Relaxed structures from a DFT study of Cr on Zr's site in HfZrO4 (Cmmm)

They can include metastable forms and reference structures, such as a clean host or a free molecule. Learned potentials proposed many of the starting structures, and made any amorphous part.

A periodic cell (CrHf12O48Zr11, charge +2), relaxed in r2SCAN with forces of up to 0.23 eV/Å left:
72
Lattice="6.855 -6.8707 0 -6.855 -6.8707 0 0 0 -9.7154" pbc="T T T"
O -1.358 -10.294 -9.708
Hf 0.013 -6.857 -9.698
Hf 6.823 -6.857 -9.698
Hf -3.424 -3.503 -9.678
O 1.363 -3.42 -9.709
O -4.655 -6.895 -9.43
O -2.191 -6.898 -9.444
O 0.008 -12.406 -8.099
Zr 0.02 -10.29 -8.1
O 3.427 -8.985 -8.1
O -3.425 -8.833 -8.1
O 0.021 -8.179 -8.099
Cr -3.44 -7.096 -8.087
Zr 3.41 -6.9 -8.103
O 0.002 -5.535 -8.1
O -3.427 -4.788 -8.1
O 3.426 -4.726 -8.1
Zr -0.01 -3.42 -8.1
O -0.014 -1.307 -8.099
O -4.656 -6.897 -6.78
O -2.193 -6.894 -6.77
O -1.359 -10.294 -6.493
O 1.345 -10.281 -6.47
Hf 0.025 -6.856 -6.504
O 2.073 -6.855 -6.476
O 4.777 -6.853 -6.483
Hf 6.813 -6.855 -6.502
Hf -3.425 -3.504 -6.522
O -1.34 -3.41 -6.473
O 1.363 -3.421 -6.491
Hf 3.43 -3.523 -6.424
O 0.077 -12.418 -4.883
Zr 0.002 -10.289 -4.866
O -3.424 -8.961 -4.898
O 3.43 -9.001 -4.852
O -0.086 -8.162 -4.881
Zr -3.411 -6.873 -4.853
O -0.078 -5.548 -4.881
O -3.425 -4.808 -4.885
Zr 0 -3.418 -4.866
O 0.085 -1.291 -4.884
Zr 3.432 -6.931 -4.848
O 3.429 -4.761 -4.843
Hf -3.426 -10.279 -3.242
O -1.351 -10.312 -3.242
O 1.346 -10.28 -3.243
Hf -6.831 -6.854 -3.242
O -4.721 -6.879 -3.24
O -2.122 -6.879 -3.235
Hf -0.006 -6.853 -3.242
O 2.068 -6.877 -3.243
O 4.795 -6.877 -3.242
Hf -3.426 -3.436 -3.242
O -1.342 -3.409 -3.242
O 1.354 -3.441 -3.243
O 0.079 -12.419 -1.602
Zr 0.003 -10.29 -1.619
O -3.428 -8.963 -1.589
O 3.431 -9.001 -1.633
O -0.081 -8.163 -1.605
Zr -3.416 -6.872 -1.589
Zr 3.432 -6.93 -1.635
O -0.074 -5.547 -1.604
O -3.428 -4.806 -1.601
O 3.431 -4.76 -1.642
Zr 0.001 -3.418 -1.619
O 0.084 -1.292 -1.603
Hf 3.43 -3.521 -0.061
O 1.345 -10.281 -0.014
O 2.071 -6.854 -0.011
O 4.78 -6.855 -0.002
O -1.339 -3.409 -0.013

A periodic cell (CrHf12O48Zr11, atomic moments summing to 1.8 μB), relaxed in r2SCAN:
72
Lattice="6.855 -6.8707 0 -6.855 -6.8707 0 0 0 -9.7154" pbc="T T T"
Hf -6.828 -6.871 -9.712
Hf -0.039 -6.87 -9.708
O -4.74 -6.877 -9.631
O -2.141 -6.873 -9.586
O -0.024 -12.414 -8.109
Zr -0.002 -10.305 -8.108
O 3.423 -9.032 -8.108
O -3.431 -8.835 -8.108
O 0.017 -8.197 -8.106
Cr -3.436 -6.897 -8.104
Zr 3.419 -6.877 -8.107
O 0.015 -5.543 -8.105
O -3.43 -4.895 -8.108
O 3.422 -4.709 -8.108
Zr -0.006 -3.435 -8.108
O -0.026 -1.327 -8.108
O -4.719 -6.873 -6.636
O -2.125 -6.878 -6.584
Hf -3.428 -10.265 -6.487
O -1.351 -10.285 -6.487
O 1.345 -10.327 -6.491
Hf -6.827 -6.87 -6.506
Hf -0.047 -6.871 -6.501
O 2.071 -6.871 -6.494
O 4.779 -6.87 -6.494
Hf -3.429 -3.498 -6.499
O -1.35 -3.454 -6.485
O 1.347 -3.411 -6.494
O 0.034 -12.421 -4.88
Zr 0.003 -10.304 -4.87
O -3.443 -8.974 -4.856
O 3.423 -9 -4.891
O -0.025 -8.191 -4.873
Zr -3.417 -6.873 -4.911
Zr 3.418 -6.879 -4.879
O -0.027 -5.549 -4.874
O -3.442 -4.772 -4.856
O 3.423 -4.745 -4.891
Zr 0.003 -3.436 -4.871
O 0.034 -1.318 -4.88
O -1.35 -10.327 -3.255
Hf -6.838 -6.869 -3.25
O -2.098 -6.872 -3.255
O 4.773 -6.871 -3.251
O -1.349 -3.415 -3.256
O 1.341 -10.286 -3.244
Hf 3.423 -10.29 -3.249
O -4.766 -6.873 -3.244
Hf -0.026 -6.869 -3.246
O 2.073 -6.871 -3.247
O 1.341 -3.457 -3.245
Hf 3.423 -3.453 -3.249
O 0.017 -12.419 -1.625
Zr -0.01 -10.306 -1.628
O -3.422 -8.974 -1.644
O 3.424 -9 -1.609
O -0.042 -8.189 -1.619
Zr -3.445 -6.873 -1.575
Zr 3.426 -6.879 -1.62
O -0.042 -5.55 -1.618
O -3.422 -4.772 -1.644
O 3.424 -4.746 -1.608
Zr -0.011 -3.433 -1.628
O 0.017 -1.321 -1.627
Hf -3.435 -10.265 -0.011
O -1.355 -10.283 -0.007
O 1.341 -10.326 -0.014
O 2.067 -6.87 -0.005
O 4.773 -6.871 -0.004
Hf -3.434 -3.498 0
O -1.353 -3.455 -0.009
O 1.342 -3.413 -0.012

A periodic cell (CrHf12O48Zr11, charge -2, atomic moments summing to 3.5 μB), relaxed in r2SCAN with forces of up to 0.11 eV/Å left:
72
Lattice="6.855 -6.8707 0 -6.855 -6.8707 0 0 0 -9.7154" pbc="T T T"
Hf -3.426 -10.265 -9.687
Hf -6.8 -6.872 -9.711
O -4.78 -6.872 -9.71
O -2.077 -6.872 -9.708
Hf -0.055 -6.872 -9.71
Hf -3.426 -3.479 -9.687
O -0.011 -12.412 -8.1
Zr 0.002 -10.308 -8.099
O -3.426 -9.033 -8.1
O 3.429 -8.969 -8.1
O 0.014 -8.203 -8.099
Cr -3.426 -6.873 -8.1
Zr 3.429 -6.872 -8.1
O 0.013 -5.542 -8.1
O 3.429 -4.775 -8.1
O -3.426 -4.711 -8.1
Zr 0.002 -3.436 -8.099
O -0.011 -1.332 -8.1
Hf -3.426 -10.265 -6.512
O -1.338 -10.309 -6.476
O 1.341 -10.305 -6.475
Hf -6.796 -6.872 -6.489
O -4.774 -6.872 -6.492
O -2.073 -6.872 -6.489
Hf -0.052 -6.872 -6.488
O 2.075 -6.872 -6.478
O 4.785 -6.872 -6.478
Hf -3.426 -3.479 -6.513
O -1.337 -3.435 -6.476
O 1.341 -3.439 -6.476
O 0.005 -12.416 -4.86
Zr 0.001 -10.308 -4.864
O -3.425 -8.991 -4.852
O 3.431 -8.981 -4.856
O -0.001 -8.2 -4.859
Zr -3.421 -6.872 -4.926
Zr 3.431 -6.872 -4.872
O -0.002 -5.544 -4.859
O -3.425 -4.753 -4.852
O 3.431 -4.764 -4.856
Zr 0.001 -3.436 -4.864
O 0.005 -1.328 -4.86
O -1.341 -10.311 -3.241
O 1.344 -10.304 -3.242
Hf 3.429 -10.292 -3.242
Hf -6.828 -6.872 -3.241
O -4.777 -6.872 -3.246
O -2.075 -6.872 -3.238
Hf -0.024 -6.872 -3.243
O 2.075 -6.872 -3.242
O 4.783 -6.872 -3.241
Hf 3.429 -3.452 -3.243
O -1.341 -3.433 -3.241
O 1.344 -3.441 -3.242
O 0.004 -12.416 -1.625
Zr 0.002 -10.307 -1.62
O -3.427 -8.991 -1.633
O 3.427 -8.981 -1.628
O -0.001 -8.198 -1.624
Zr -3.431 -6.872 -1.558
Zr 3.427 -6.872 -1.611
O -0.001 -5.546 -1.624
O -3.427 -4.753 -1.632
O 3.427 -4.763 -1.628
Zr 0.002 -3.437 -1.619
O 0.004 -1.328 -1.625
O -1.338 -10.31 -0.008
O 1.341 -10.306 -0.008
O 2.073 -6.872 -0.005
O 4.783 -6.872 -0.006
O -1.338 -3.434 -0.008
O 1.341 -3.439 -0.008

A periodic cell (CrHf12O48Zr11, charge -1, atomic moments summing to 2.7 μB), relaxed in r2SCAN with forces of up to 0.22 eV/Å left:
72
Lattice="6.855 -6.8707 0 -6.855 -6.8707 0 0 0 -9.7154" pbc="T T T"
Hf -3.433 -10.247 -9.706
O -4.758 -6.876 -9.662
O -2.11 -6.876 -9.653
Hf -0.056 -6.872 -9.714
Hf -3.433 -3.501 -9.704
O -0.018 -12.414 -8.107
Zr -0.004 -10.307 -8.108
O 3.424 -9.012 -8.108
O -3.433 -8.917 -8.107
O 0.012 -8.2 -8.107
Cr -3.434 -6.885 -8.105
Zr 3.422 -6.873 -8.107
O 0.009 -5.543 -8.107
O -3.432 -4.822 -8.107
O 3.424 -4.729 -8.107
Zr -0.005 -3.436 -8.108
O -0.021 -1.329 -8.108
O -4.753 -6.878 -6.564
O -2.107 -6.878 -6.552
O -1.347 -10.294 -6.486
O 1.34 -10.318 -6.487
Hf -3.431 -10.247 -6.508
Hf -6.809 -6.872 -6.5
Hf -0.054 -6.872 -6.5
O 2.07 -6.871 -6.493
O 4.778 -6.871 -6.493
Hf -3.431 -3.5 -6.511
O -1.347 -3.447 -6.485
O 1.339 -3.424 -6.488
O 0.017 -12.419 -4.874
Zr -0.002 -10.306 -4.87
O -3.436 -8.981 -4.855
O 3.424 -8.993 -4.883
O -0.019 -8.194 -4.872
Zr -3.43 -6.873 -4.929
Zr 3.424 -6.874 -4.881
O -0.021 -5.548 -4.874
O -3.436 -4.764 -4.858
O 3.423 -4.75 -4.885
Zr -0.002 -3.436 -4.871
O 0.015 -1.323 -4.873
O -1.349 -10.323 -3.251
O -2.094 -6.872 -3.253
O -1.349 -3.422 -3.251
O 1.34 -10.293 -3.248
Hf 3.423 -10.286 -3.249
Hf -6.834 -6.87 -3.25
O -4.771 -6.872 -3.246
Hf -0.03 -6.87 -3.249
O 2.071 -6.87 -3.249
O 4.775 -6.87 -3.249
O 1.34 -3.452 -3.248
Hf 3.423 -3.459 -3.249
O 0.012 -12.419 -1.626
Zr -0.006 -10.307 -1.628
O -3.429 -8.98 -1.643
O 3.422 -8.993 -1.616
O -0.024 -8.194 -1.626
Zr -3.434 -6.873 -1.565
Zr 3.422 -6.874 -1.619
O -0.026 -5.549 -1.625
O -3.428 -4.764 -1.642
O 3.423 -4.75 -1.613
Zr -0.007 -3.435 -1.628
O 0.01 -1.324 -1.627
O -1.349 -10.295 -0.011
O 1.339 -10.318 -0.014
Hf -6.813 -6.872 0
O 2.068 -6.871 -0.006
O 4.776 -6.871 -0.007
O -1.349 -3.447 -0.012
O 1.338 -3.424 -0.013

A periodic cell (CrHf12O48Zr11, charge +1, atomic moments summing to 1 μB), relaxed in r2SCAN with forces of up to 0.38 eV/Å left:
72
Lattice="6.855 -6.8707 0 -6.855 -6.8707 0 0 0 -9.7154" pbc="T T T"
O -1.359 -10.282 -9.71
Hf -6.839 -6.857 -9.699
Hf -0.02 -6.856 -9.7
Hf -3.425 -3.514 -9.683
O 1.363 -3.411 -9.71
O -4.69 -6.879 -9.522
O -2.161 -6.881 -9.532
O -0.013 -12.402 -8.099
Zr 0.013 -10.292 -8.101
O 3.429 -9 -8.1
O -3.424 -8.805 -8.101
O 0.02 -8.184 -8.1
Cr -3.432 -7.074 -8.091
Zr 3.424 -6.903 -8.101
O 0.016 -5.532 -8.1
O -3.425 -4.808 -8.101
O 3.428 -4.719 -8.1
Zr -0.01 -3.423 -8.101
O -0.018 -1.313 -8.099
O -4.685 -6.881 -6.679
O -2.166 -6.878 -6.672
Hf 0.011 -13.727 -6.501
O -1.359 -10.283 -6.49
O 1.344 -10.297 -6.474
Hf -0.015 -6.857 -6.501
O 2.073 -6.859 -6.479
O 4.783 -6.858 -6.481
Hf -3.426 -3.515 -6.518
O -1.34 -3.426 -6.473
O 1.363 -3.411 -6.49
Hf 3.429 -3.518 -6.423
O 0.054 -12.412 -4.876
Zr 0.004 -10.29 -4.864
O -3.426 -8.977 -4.885
O 3.429 -9.004 -4.865
O -0.056 -8.172 -4.876
Zr -3.421 -6.87 -4.887
Zr 3.43 -6.931 -4.859
O -0.051 -5.542 -4.875
O -3.426 -4.789 -4.866
Zr 0 -3.421 -4.864
O 0.06 -1.301 -4.877
O 3.428 -4.76 -4.849
Hf -3.426 -10.274 -3.241
O -1.35 -10.313 -3.242
O 1.345 -10.28 -3.243
Hf -6.833 -6.857 -3.241
O -4.743 -6.881 -3.241
O -2.107 -6.88 -3.239
Hf -0.014 -6.857 -3.242
O 2.073 -6.878 -3.242
O 4.787 -6.878 -3.242
Hf -3.426 -3.433 -3.242
O -1.342 -3.409 -3.243
O 1.354 -3.442 -3.243
O 0.055 -12.413 -1.609
Zr 0.004 -10.291 -1.621
O -3.428 -8.977 -1.601
O 3.431 -9.004 -1.621
O -0.054 -8.172 -1.61
Zr -3.424 -6.87 -1.577
Zr 3.43 -6.931 -1.623
O -0.049 -5.541 -1.61
O -3.428 -4.788 -1.62
O 3.431 -4.759 -1.635
Zr 0 -3.42 -1.621
O 0.058 -1.302 -1.609
Hf 3.43 -3.517 -0.062
O 1.344 -10.296 -0.011
O 2.074 -6.858 -0.004
O 4.784 -6.859 -0.002
O -1.34 -3.425 -0.012

A periodic cell (CrHf12O48Zr11, charge +2), relaxed in r2SCAN with forces of up to 0.17 eV/Å left:
72
Lattice="6.855 -6.8707 0 -6.855 -6.8707 0 0 0 -9.7154" pbc="T T T"
Hf -3.418 -10.235 -9.703
Hf 0.042 -6.89 -9.707
O -4.682 -6.848 -9.452
O -2.207 -6.869 -9.422
Cr -3.513 -6.687 -8.225
O -0.004 -12.435 -8.121
Zr 0.005 -10.318 -8.111
O 3.425 -9.023 -8.111
O -3.426 -8.909 -8.118
O 0.028 -8.208 -8.117
Zr 3.372 -6.838 -8.099
O 0.031 -5.563 -8.12
O -3.422 -4.958 -8.108
O 3.427 -4.738 -8.111
Zr 0.028 -3.454 -8.112
O 0.014 -1.334 -8.123
O -4.636 -6.869 -6.806
O -2.119 -6.858 -6.644
O -1.332 -10.315 -6.486
O 1.373 -10.332 -6.505
Hf -3.414 -10.223 -6.53
Hf -0.04 -6.886 -6.51
O 2.082 -6.881 -6.483
O 4.784 -6.884 -6.509
Hf 6.818 -6.888 -6.519
O -1.349 -3.458 -6.503
O 1.356 -3.448 -6.49
Hf 3.44 -10.227 -6.435
Zr -3.359 -6.867 -5.006
O 0.092 -12.45 -4.904
Zr 0.015 -10.32 -4.877
O 3.438 -8.982 -4.859
O -3.439 -8.94 -4.883
O -0.029 -8.2 -4.878
Zr 3.436 -6.81 -4.876
O -0.029 -5.571 -4.878
O -3.44 -4.774 -4.898
O 3.438 -4.733 -4.872
Zr 0.018 -3.456 -4.879
O 0.083 -1.323 -4.9
Hf -3.421 -10.298 -3.264
O -1.336 -10.332 -3.259
Hf -6.806 -6.886 -3.264
O -2.09 -6.861 -3.305
Hf 0.025 -6.886 -3.258
O 4.805 -6.861 -3.26
Hf -3.421 -3.463 -3.262
O -1.343 -3.432 -3.259
O 1.361 -10.302 -3.244
O -4.714 -6.859 -3.249
O 2.09 -6.86 -3.249
O 1.352 -3.461 -3.243
Zr -3.371 -6.866 -1.746
Zr 3.451 -6.806 -1.66
O 0.066 -12.45 -1.613
Zr -0.001 -10.325 -1.633
O 3.442 -8.979 -1.65
O -3.409 -8.927 -1.611
O -0.077 -8.195 -1.615
O -0.093 -5.58 -1.61
O -3.406 -4.783 -1.597
O 3.445 -4.732 -1.634
Zr 0.002 -3.451 -1.63
O 0.063 -1.322 -1.615
Hf 3.437 -10.216 -0.077
O -1.335 -10.325 -0.017
O 1.372 -10.334 -0.011
O 2.073 -6.882 -0.035
O 4.76 -6.887 -0.005
Hf 6.757 -6.885 -0.003
O 1.354 -3.452 -0.029
O -1.354 -3.448 0.001

A periodic cell (CrHf12O48Zr11, charge +1, atomic moments summing to 1 μB), relaxed in r2SCAN with forces of up to 0.28 eV/Å left:
72
Lattice="6.855 -6.8707 0 -6.855 -6.8707 0 0 0 -9.7154" pbc="T T T"
Hf -6.841 -6.868 -9.707
Hf -0.025 -6.868 -9.707
O -4.708 -6.871 -9.563
O -2.162 -6.87 -9.555
O -0.025 -12.412 -8.107
Zr -0.002 -10.304 -8.108
O 3.423 -9.039 -8.108
O -3.432 -8.775 -8.108
O 0.015 -8.195 -8.108
Cr -3.435 -6.904 -8.102
Zr 3.42 -6.881 -8.108
O 0.016 -5.542 -8.107
O -3.431 -4.947 -8.109
O 3.423 -4.705 -8.107
Zr -0.007 -3.433 -8.108
O -0.025 -1.325 -8.107
O -4.7 -6.871 -6.664
O -2.158 -6.872 -6.649
Hf -3.431 -10.296 -6.47
O -1.358 -10.278 -6.492
O 1.346 -10.328 -6.491
Hf -6.845 -6.868 -6.508
Hf -0.026 -6.869 -6.508
O 2.069 -6.87 -6.494
O 4.777 -6.87 -6.493
Hf -3.432 -3.484 -6.49
O -1.354 -3.458 -6.489
O 1.349 -3.409 -6.494
O 0.04 -12.422 -4.882
Zr -0.002 -10.303 -4.872
O -3.435 -8.968 -4.869
O 3.421 -9.008 -4.894
O -0.046 -8.186 -4.881
Zr -3.424 -6.872 -4.893
Zr 3.421 -6.885 -4.874
O -0.045 -5.552 -4.88
O -3.434 -4.781 -4.865
O 3.421 -4.743 -4.889
Zr -0.003 -3.434 -4.872
O 0.043 -1.315 -4.883
O -1.352 -10.327 -3.252
Hf -6.842 -6.869 -3.25
O -2.104 -6.874 -3.251
O 4.773 -6.874 -3.251
O -1.35 -3.411 -3.252
O 1.341 -10.282 -3.248
Hf 3.423 -10.3 -3.249
O -4.759 -6.873 -3.245
Hf -0.02 -6.869 -3.248
O 2.074 -6.874 -3.248
O 1.343 -3.457 -3.248
Hf 3.423 -3.438 -3.249
O 0.035 -12.422 -1.619
Zr -0.006 -10.305 -1.627
O -3.43 -8.968 -1.63
O 3.425 -9.007 -1.606
O -0.05 -8.186 -1.617
Zr -3.438 -6.872 -1.593
Zr 3.425 -6.885 -1.624
O -0.048 -5.551 -1.618
O -3.43 -4.781 -1.635
O 3.425 -4.743 -1.61
Zr -0.007 -3.432 -1.628
O 0.036 -1.315 -1.619
Hf -3.432 -10.295 -0.029
O -1.358 -10.28 -0.006
O 1.346 -10.33 -0.011
O 2.068 -6.87 -0.006
O 4.776 -6.87 -0.005
Hf -3.432 -3.484 -0.01
O -1.354 -3.457 -0.009
O 1.349 -3.407 -0.007

A periodic cell (CrHf24O96Zr23, charge +2), relaxed in r2SCAN with forces of up to 0.11 eV/Å left:
144
Lattice="-13.71 0 0 -6.855 -6.8707 9.7154 -6.855 6.8707 9.7154" pbc="T T T"
Hf -6.832 -0.004 0.026
Hf -0.036 -0.005 0.025
O -11.511 -0.037 0.297
O -9.038 -0.038 0.285
Cr -10.291 -0.244 1.629
Zr -3.438 -0.014 1.617
O -11.51 -0.039 2.931
O -9.041 -0.038 2.94
O -15.783 -0.008 3.236
Hf -13.756 -0.004 3.218
Hf -6.818 -0.004 3.217
O -4.78 -0.009 3.242
O -10.276 -2.114 4.82
O -13.642 -1.318 4.824
O -6.915 -1.318 4.827
Zr -10.261 -0.019 4.849
O -13.646 1.308 4.827
O -6.914 1.307 4.829
O -10.276 2.059 4.83
O -17.132 -2.124 4.869
Zr -17.133 -0.012 4.879
O -17.132 2.104 4.862
O -11.597 -0.019 6.412
O -8.952 -0.019 6.42
O -8.199 -3.45 6.481
Hf -17.132 -3.447 6.487
O -15.05 -3.431 6.474
O -12.355 -3.449 6.48
Hf -10.277 -3.434 6.508
O -5.505 -3.431 6.474
O -15.775 -0.016 6.467
Hf -13.695 -0.004 6.466
Hf -6.852 -0.005 6.467
O -4.776 -0.016 6.468
Hf -17.133 3.438 6.452
O -15.054 3.42 6.478
O -12.359 3.437 6.483
Hf -10.278 3.424 6.473
O -8.196 3.438 6.486
O -5.501 3.419 6.478
O -13.763 -5.562 8.129
O -6.791 -5.563 8.132
O -17.134 -4.81 8.125
O -10.278 -4.767 8.096
Zr -13.709 -3.433 8.105
Zr -6.844 -3.433 8.105
O -17.131 -2.143 8.104
O -10.277 -2.115 8.098
O -13.687 -1.321 8.083
O -6.865 -1.322 8.084
Zr -17.129 -0.074 8.104
Zr -10.281 -0.002 8.101
O -13.69 1.314 8.084
O -6.861 1.314 8.085
O -17.131 2.089 8.079
O -10.277 2.096 8.088
Zr -13.707 3.425 8.095
Zr -6.847 3.425 8.096
O -10.278 4.746 8.09
O -17.134 4.754 8.135
O -13.765 5.551 8.13
O -6.789 5.551 8.134
Hf -17.132 3.328 9.648
O -19.216 -3.428 9.716
O -15.047 -3.429 9.716
O -12.357 -3.442 9.715
Hf -10.277 -3.443 9.728
O -8.196 -3.445 9.716
O -18.475 0.001 9.713
O -15.788 0.002 9.715
Hf -13.7 -0.005 9.714
O -11.617 -0.006 9.707
O -8.937 -0.006 9.705
Hf -6.854 -0.006 9.713
O -19.2 3.433 9.732
O -15.063 3.434 9.73
O -12.36 3.426 9.711
Hf -10.277 3.421 9.715
O -8.194 3.428 9.711
O -11.638 6.862 9.717
O -8.926 6.862 9.722
Hf -17.131 -3.515 9.762
O -20.562 -5.552 11.338
O -13.698 -5.551 11.338
O -17.134 -4.803 11.338
O -10.28 -4.775 11.337
Zr -20.554 -3.424 11.337
Zr -13.708 -3.425 11.337
O -17.132 -2.132 11.336
O -10.277 -2.119 11.338
O -20.566 -1.321 11.337
O -13.697 -1.321 11.337
Zr -17.133 -0.036 11.339
Zr -10.274 -0.006 11.342
O -20.569 1.313 11.337
O -13.695 1.313 11.337
O -17.132 2.135 11.336
O -10.277 2.104 11.338
Zr -20.569 3.415 11.337
Zr -13.694 3.416 11.337
O -10.28 4.752 11.337
O -17.134 4.896 11.335
O -20.578 5.538 11.338
O -13.684 5.538 11.338
Hf -17.132 -3.512 12.912
Hf -10.278 -3.442 12.948
O -19.2 3.433 12.943
O -15.064 3.433 12.942
O -21.906 -3.446 12.958
O -19.216 -3.427 12.959
O -15.048 -3.428 12.957
O -12.358 -3.444 12.961
O -22.646 -0.006 12.972
Hf -20.564 -0.006 12.962
O -18.475 0.002 12.961
O -15.787 0.002 12.959
Hf -13.698 -0.006 12.961
O -11.617 -0.006 12.971
Hf -17.132 3.326 13.025
O -21.904 3.429 12.963
O -12.36 3.428 12.964
Hf -10.278 3.421 12.96
Zr -20.556 -3.432 14.57
Zr -13.711 -3.432 14.57
O -23.986 -2.116 14.576
O -17.131 -2.143 14.571
O -20.575 -1.322 14.59
O -13.69 -1.322 14.591
Zr -17.127 -0.075 14.572
Zr -23.989 -0.002 14.586
O -20.571 1.315 14.59
O -13.693 1.315 14.591
O -23.986 2.098 14.587
O -17.131 2.09 14.595
Zr -20.557 3.424 14.578
Zr -13.708 3.425 14.578
Hf -20.566 -0.005 16.208
O -18.485 -0.016 16.204
O -15.777 -0.016 16.209
Hf -13.693 -0.005 16.209
O -22.661 -0.018 16.26
O -11.599 -0.018 16.261
Zr -23.976 -0.019 17.844
Zr -17.137 -0.012 17.796

A periodic cell (CrHf24O96Zr23, atomic moments summing to 1.8 μB), relaxed in r2SCAN with forces of up to 0.12 eV/Å left:
144
Lattice="-13.71 0 0 -6.855 -6.8707 9.7154 -6.855 6.8707 9.7154" pbc="T T T"
Hf -13.681 -0.002 0.014
Hf -6.886 -0.002 0.02
O -4.786 -0.002 0.001
O -11.597 -0.006 0.116
O -8.993 -0.002 0.155
Cr -10.286 -0.021 1.623
Zr -3.429 -0.002 1.62
O -11.572 -0.001 3.081
O -8.97 -0.007 3.126
O -15.781 -0.002 3.239
Hf -13.683 -0.001 3.22
Hf -6.887 -0.003 3.227
O -4.777 -0.002 3.241
O -13.676 -1.322 4.842
Zr -10.268 -0.002 4.775
Zr -3.426 -0.002 4.85
O -13.676 1.32 4.842
Zr -6.857 -3.437 4.859
O -17.137 -2.116 4.86
O -10.289 -2.104 4.856
O -6.874 -1.324 4.851
O -6.876 1.321 4.85
O -17.136 2.113 4.86
O -10.288 2.098 4.857
Zr -13.705 3.436 4.857
Zr -6.857 3.435 4.858
O -11.62 -0.002 6.433
O -8.941 -0.003 6.431
Hf -17.137 -3.43 6.484
O -15.054 -3.424 6.473
O -12.365 -3.449 6.481
Hf -10.284 -3.442 6.474
O -8.202 -3.444 6.478
O -5.509 -3.43 6.478
O -15.784 -0.002 6.476
Hf -13.695 -0.001 6.466
Hf -6.861 -0.001 6.471
O -4.774 -0.002 6.478
Hf -17.137 3.428 6.482
O -15.055 3.423 6.474
O -12.366 3.446 6.482
Hf -10.284 3.44 6.472
O -8.202 3.441 6.478
O -5.509 3.427 6.478
O -13.744 -5.551 8.113
O -6.836 -5.551 8.106
O -17.133 -4.772 8.099
O -10.284 -4.758 8.095
Zr -13.715 -3.435 8.099
Zr -6.855 -3.436 8.098
O -17.138 -2.128 8.12
O -10.283 -2.115 8.086
O -13.706 -1.323 8.092
O -6.857 -1.323 8.094
Zr -17.134 -0.006 8.097
Zr -10.284 -0.001 8.06
O -13.707 1.321 8.092
O -6.858 1.321 8.093
O -17.138 2.124 8.121
O -10.283 2.111 8.086
Zr -13.716 3.433 8.098
Zr -6.854 3.433 8.097
O -17.133 4.766 8.1
O -10.284 4.755 8.095
O -13.744 5.548 8.112
O -6.837 5.547 8.105
O -19.219 -3.45 9.721
Hf -17.14 -3.49 9.729
O -15.059 -3.45 9.723
O -12.365 -3.431 9.711
Hf -10.283 -3.431 9.714
O -8.202 -3.43 9.712
O -18.482 0 9.721
O -15.791 0 9.723
Hf -13.702 -0.001 9.714
O -11.624 -0.001 9.703
O -8.942 -0.001 9.703
Hf -6.863 -0.001 9.714
O -19.217 3.449 9.722
O -12.365 3.427 9.711
Hf -10.284 3.427 9.713
O -8.202 3.428 9.712
Hf -17.14 3.472 9.718
O -15.061 3.45 9.725
O -8.934 6.868 9.715
O -20.591 -5.546 11.335
O -13.686 -5.546 11.337
O -17.137 -4.894 11.336
O -10.283 -4.754 11.336
Zr -20.571 -3.437 11.335
Zr -13.705 -3.437 11.336
O -17.138 -2.156 11.336
O -10.283 -2.113 11.336
O -20.57 -1.323 11.335
O -13.706 -1.323 11.335
Zr -17.138 -0.003 11.336
Zr -10.283 -0.001 11.336
O -20.571 1.321 11.335
O -13.705 1.321 11.335
O -10.283 2.11 11.336
O -17.138 2.158 11.336
Zr -20.573 3.434 11.335
Zr -13.703 3.434 11.336
O -10.283 4.75 11.336
O -17.138 4.905 11.335
O -20.591 5.542 11.336
O -13.686 5.542 11.336
O -19.217 -3.451 12.947
Hf -17.136 -3.49 12.943
O -18.485 0 12.948
O -15.059 3.45 12.949
O -19.214 3.45 12.945
O -15.057 -3.45 12.95
O -21.911 -3.43 12.96
O -12.364 -3.431 12.959
Hf -10.282 -3.431 12.957
O -22.652 -0.001 12.968
Hf -20.573 -0.001 12.957
O -15.793 0 12.95
Hf -13.704 -0.001 12.956
O -11.625 -0.001 12.968
O -21.91 3.428 12.96
O -12.364 3.427 12.96
Hf -10.282 3.427 12.959
Hf -17.135 3.472 12.953
O -23.993 -2.115 14.585
O -17.138 -2.128 14.552
O -20.569 -1.323 14.578
O -13.708 -1.323 14.577
Zr -23.992 -0.001 14.611
Zr -17.141 -0.006 14.574
O -20.57 1.321 14.579
O -13.709 1.321 14.577
O -23.993 2.111 14.586
O -17.137 2.124 14.551
Zr -20.559 3.433 14.572
O -22.657 -0.003 16.237
Hf -20.582 -0.001 16.204
O -18.492 -0.002 16.195
O -15.792 -0.002 16.193
Hf -13.705 -0.001 16.2
O -11.625 -0.002 16.239
Zr -17.141 -0.002 17.82
Zr -24.008 -0.003 17.902
